Computed values

Experimentally, In0.5Ga0.5P (alloy, F-43m) has a band gap of 1.9 eV (298 K, direct, disordered, lattice-matched to GaAs, spectroscopic ellipsometry). With PBE0, we obtain for CuAu-ordered In₀.₅Ga₀.₅P a computed lowest direct bandgap of 2.688 eV. Calculations on Sn3GeO8 [I-42m] with GGA-PBEsol yield a computed lowest direct bandgap of 1.056 eV. Calculations on Mg₃NCl₃ [Pm-3m] with r²SCAN yield a computed lowest direct bandgap of 3.158 eV. Calculations on Sc3AlN4 [Pm] (+3% uniaxial strain along [100], other dimensions held) with DFT-LDA yield a computed lowest direct bandgap of 1.819 eV. Calculations on CsPbFBr₂ [P4/mmm] ([110] axis strained uniaxially by -1.5%) with GGA-PBE yield a computed lowest direct bandgap of 1.923 eV. In the lab, unstrained MgO (cubic, Fm-3m) shows a band gap of 7.5 eV. Calculations on wurtzite MgO [P63mc] (+2% biaxial strain in the (11-20) plane) with PBE0@PBE yield a computed lowest direct bandgap of 5.751 eV. With GFN1-xTB (tight binding), we obtain for SnSi₆C₇ [R3m] ((0001) in-plane biaxial strain of +3%) a computed lowest direct bandgap of 2.761 eV. In experiments on unstrained AlN (adamantine, P63mc), the band gap is 6.2 eV (300 K). Calculations on wurtzite AlN [P63mc] (-1.6% biaxial strain in the (0001) plane) with HSE yield a computed lowest direct bandgap of 6.101 eV. Measurements on CsCu2Cl3 (Cmcm) find an optical gap of 4.33 eV (film, 90 K, optical absorption). With HSEsol, we obtain for CsCu₂Cl₃ (cesium copper chloride) [Cmcm] a computed lowest direct bandgap of 3.581 eV. With GGA-PBE, we obtain for Hf₂ZrSSe₅ [P3m1] ((0001) in-plane biaxial strain of +1.5%) a computed lowest direct bandgap of 0.829 eV. Calculations on GaScO₃ (gallium scandium oxide) [R-3] ([11-20] axis strained uniaxially by +1.5%) with B3LYP yield a computed lowest direct bandgap of 6.529 eV. In experiments on unstrained LiCl (Fm-3m), the band gap is 9.5 eV (approximate, exciton absorption not clearly separated, optical absorption). With HSE, we obtain for rock salt LiCl [Fm-3m] ((111) in-plane biaxial strain of +3%) a computed lowest direct bandgap of 7.384 eV. Calculations on ordered Mg₀.₇₅Cd₀.₁₂₅Zn₀.₁₂₅O [P4/mmm] ([001] axis strained uniaxially by +2%) with HSE yield a computed lowest direct bandgap of 4.910 eV. Calculations on Ca2Br3Cl [Pm] (+1.2% uniaxial strain along [001]) with HSE06@PBE yield a computed lowest direct bandgap of 5.965 eV. Experiment gives unstrained Ta2O5 (Amm2) a band gap of 4.0 eV (powder, diffuse reflectance). With r²SCAN, we obtain for Ta₂O₅ (tantalum oxide) [Pmmn] ([010] axis strained uniaxially by -2.25%) a computed lowest direct bandgap of 3.596 eV. Calculations on a freestanding sheet of ordered BiOCl₀.₅Br₀.₅ with HSE yield a computed lowest direct bandgap of 3.658 eV.